GGA-PBEsol run on In5Ag3 (Pmm2) finished: lattice constant a = 3.136 Å, lattice constant b = 4.591 Å, lattice constant c = 12.35 Å
r2SCAN+D3(BJ) run on 2H-NbS2 (P63/mmc), point defect Li_Nb, substitution level 1/8 finished: lattice constant a = 3.343 Å, lattice constant c = 11.80 Å, mean distance from the doped site to its 6 nearest neighbours = 2.533 Å, change in volume per atom = -0.460 %
GGA-PBEsol run on MnSmSi (P4/nmm) finished: lattice constant a = 3.913 Å, lattice constant c = 7.208 Å, density = 7.023 g/cm³, mean distance to the nearest neighbour = 2.578 Å, shortest distance between two atoms = 2.370 Å; vs experiment: a = 4.044, c = 7.159 Å (polycrystal, powder X-ray diffraction)
r²SCAN run on LiNO3 (C2/c), F substituting for O, 1 in 18 finished: lattice constant a = 8.050 Å, lattice constant b = 4.753 Å, lattice constant c = 5.671 Å, mean distance from the doped site to its nearest neighbour = 1.838 Å, change in volume per atom = 2.158 %
r²SCAN run on Y4SbBi3 (P2/c) finished: lattice constant a = 7.708 Å, lattice constant b = 8.903 Å, lattice constant c = 7.708 Å, β of the conventional cell = 109.4 °
r²SCAN run on Ni2CoW (I4/mmm), point defect Cu_Ni, substitution level 1/18 finished: lattice constant a = 3.498 Å, lattice constant c = 7.522 Å, mean distance from the doped site to its 12 nearest neighbours = 2.547 Å, change in volume per atom = 0.269 %
r²SCAN run on ThSi2-type YSi2 (I41/amd), La substituting for Y, 1 in 10 finished: lattice constant a = 4.033 Å, lattice constant c = 14.33 Å, mean distance from the doped site to its 12 nearest neighbours = 3.139 Å, change in volume per atom = 1.315 %
r²SCAN run on Ni2PdGe4 (R-3m) finished: lattice constant a = 3.810 Å, lattice constant c = 25.37 Å
r²SCAN run on Al6Ni (R-3) finished: lattice constant a = 7.292 Å, lattice constant c = 6.715 Å
r²SCAN run on Ag7Pt3 (Pmm2) finished: lattice constant a = 2.826 Å, lattice constant b = 4.100 Å, lattice constant c = 14.25 Å, density = 13.48 g/cm³, mean distance to the nearest neighbour = 2.797 Å, shortest distance between two atoms = 2.761 Å
r²SCAN run on AlGa4In3Sb8 (Pm), point defect Sn_In (site 1 of 3), substitution level 1/6 finished: lattice constant a = 7.769 Å, lattice constant b = 4.463 Å, lattice constant c = 14.78 Å, mean distance from the doped site to its 4 nearest neighbours = 2.849 Å, change in volume per atom = 0.977 %
GGA-PBEsol run on KHS (R3m), point defect Sr_K, substitution level 1/12 finished: lattice constant a = 4.888 Å, lattice constant c = 9.588 Å, mean distance from the doped site to its 3 nearest neighbours = 3.052 Å, change in volume per atom = -1.294 %
r²SCAN run on FeTa4P (P4/mcc) finished: lattice constant a = 6.077 Å, lattice constant c = 5.064 Å; vs experiment: a = 6.101, c = 5.006 Å (Nb4CoSi type, X-ray diffraction)
r²SCAN run on famatinite Cu3SbS4 (I-42m), point defect Ta_Sb, substitution level 1/4 finished: lattice constant a = 5.362 Å, lattice constant c = 10.68 Å, mean distance from the doped site to its 4 nearest neighbours = 2.311 Å, change in volume per atom = -0.930 %
r²SCAN run on Au5Cr (Cmmm) finished: lattice constant a = 4.152 Å, lattice constant b = 12.33 Å, lattice constant c = 4.033 Å
r²SCAN run on Ag4Au5Pt (P4/mmm), point defect Cd_Ag (site 1 of 2), substitution level 1/16 finished: lattice constant a = 2.905 Å, lattice constant c = 20.38 Å, mean distance from the doped site to its 12 nearest neighbours = 2.911 Å, change in volume per atom = 0.401 %